First-principles data

When Fe$_{3}$CoSi$_{4}$ (R3) is calculated with optB88-vdW, the magnetic moment is 0.1 μB per atom.
When Mg$_{4}$NiPtS$_{8}$ (C2/m) (-0.8% uniaxial strain parallel to [100]) is calculated with DFT (PBEsol) (remark: doubtful: the average over energy may be far from the value at the Fermi level itself, and can even change the other way), the density of states within about 0.4 eV of the Fermi level is 0.370 states/eV per atom.
We ran r2SCAN+rVV10 on Ge$_{2}$S$_{3}$ (R$\bar{3}$) and found that its calculated band gap is 0.3 eV.
When Cs$_{2}$CaMgAg$_{2}$S$_{4}$ (C222) is calculated with DFT (PBEsol), the hole mass (harmonic mean over directions) is 0.705 m_e and the median energy of the optical transitions is 5.522 eV.
When SrCaSnO$_{4}$ (Cmcm) is calculated with MACE-MPA-0 (machine-learned potential), the volume is 15 Å³ per atom.
We ran DFT-LDA on C$_{15}$H$_{26}$O$_{3}$S (P1) (at 0.5 GPa) and found that its calculated band gap is 4.2 eV.
When TaP (I4$_{1}$md) (+1% uniaxial strain parallel to [001]) is calculated with HSE06 hybrid DFT, the energy relative to the unstrained cell is 1.338 meV/atom and the uniaxial stress, positive in tension is 2.724 GPa.
When Sc$_{2}$Cu$_{2}$In (P4/mbm) is calculated with TM (remark: doubtful: the cell isn't fully relaxed), the formation energy is -0.4 eV per atom.
We ran HSE06 hybrid DFT on KLiCdS$_{2}$ (C2/m) and found that its density is 2.961 g/cm³, its mean distance to the nearest neighbour is 2.611 Å, its lattice constant a is 13.34 Å, its lattice constant b is 4.204 Å, its lattice constant c is 9.012 Å and its β of the conventional cell is 99.03 °.
When MgIrLi$_{2}$ (P4/mmm) is calculated with DFT-LDA, the volume is 14 Å³ per atom.
When NaRuO$_{3}$ (P2$_{1}$/c) is calculated with r2SCAN meta-GGA (remark: doubtful), the calculated band gap is 0.0 eV.
We ran DFT (PBEsol) on PbBPO5 (P3121) and found that its volume is 12 Å³ per atom. Experiment gives it a volume of 11.55 Å³/atom (diffraction).
When VFe (Imma) is calculated with DFT (PBEsol), the formation energy is -0.1 eV per atom.
We ran r2SCAN meta-GGA on ErCoC (P4$_{2}$/mmc) (-0.8% uniaxial strain parallel to [100]) (remark: doubtful) and found that its energy relative to the unstrained cell is 0.912 meV/atom and its uniaxial stress, positive in tension is -2.276 GPa.
When GeAs$_{4}$S$_{7}$ (P$\bar{3}$m1) is calculated with DFT-LDA, the calculated band gap is 0.5 eV.
When Ti$_{6}$PdSe$_{2}$ (P$\bar{6}$2m) is calculated with N12, the formation energy is -0.7 eV per atom.
When CaGeSe$_{2}$O$_{8}$ (R$\bar{3}$m) (at the lattice parameters of CaGeS$_{2}$O$_{8}$) is calculated with EV93, the electron effective mass is 0.49 electron masses.
When L12 ZrIr3 (Pm-3m) (at 2 GPa) is calculated with DFT-LDA, the volume is 15 Å³ per atom. Experiment gives ZrIr3 (Pm-3m) at ambient pressure a volume of 15.33 Å³/atom (diffraction).
We ran rSCAN on SrAuGa$_{6}$ (P4/mmm) and found that its density of states within about 0.2 eV of the Fermi level is 0.262 states/eV per atom.
We ran MGGAC on Nb2Co (P-3m1) and found that its magnetic moment is 0.5 μB per atom.
We ran MS2 on Cs$_{2}$KVBr$_{6}$ (Fm$\bar{3}$m) (remark: doubtful: it includes the strain energy of another functional's geometry) and found that its formation energy is -1.6 eV per atom.
We ran HSE06 hybrid DFT on Ca$_{2}$ScO$_{3}$F (P4/nmm) and found that its formation energy is -3.4 eV per atom.
We ran SCAN on NaIBr$_{2}$ (R$\bar{3}$m) and found that its electron effective mass is 0.46 electron masses.
When Mg2ZrCu4Ge (P4/mmm) is calculated with HSE06 hybrid DFT, the formation energy is 0.0 eV per atom.
We ran PET-OMat-S (machine-learned potential) on BaEuCu$_{2}$Se$_{2}$F$_{2}$ (P4mm) (-1% biaxial strain parallel to (001)) and found that its energy relative to the unstrained cell is 0.918 meV/atom and its mean in-plane stress, positive in tension is -0.764 GPa.
When PdSn (Pnma) is calculated with WC, the density of states within about 0.2 eV of the Fermi level is 0.249 states/eV per atom.
We ran DFT (PBEsol) on Ga2Al4N3As3 (P3m1) (remark: without LO-TO splitting) and found that its highest zone-center phonon is 696 cm⁻¹.
We ran DFT (PBEsol) on Sr$_{2}$NiO$_{4}$ (I4/mmm) (AFM stacking of FM (110) layers) and found that its calculated band gap is 0.0 eV.
When Mg2HfZrN4 (P2/m) (-2% biaxial strain in the (001) plane) is calculated with r2SCAN meta-GGA, the hole mass (harmonic mean over directions) is 0.483 m_e, the energy relative to the unstrained cell is 13.93 meV/atom and the mean in-plane stress, positive in tension is -10.20 GPa.
We ran HSE06 hybrid DFT on MgMn$_{2}$SnO$_{6}$ (R3) and found that its calculated band gap is 1.0 eV.
We ran r2SCAN meta-GGA on Mg$_{2}$PN$_{3}$ (Cmce) and found that its density is 3.342 g/cm³, its mean distance to the nearest neighbour is 1.773 Å, its lattice constant a is 5.063 Å, its lattice constant b is 9.544 Å, its lattice constant c is 10.00 Å and its mean distance from the Mg site to its first shell of neighbours is 2.319 Å.
We ran AM05 on RhCu$_{5}$ (P4/mmm) (remark: doubtful: it includes the strain energy of another functional's geometry) and found that its energy relative to the C2/m structure is 16.18 meV/atom.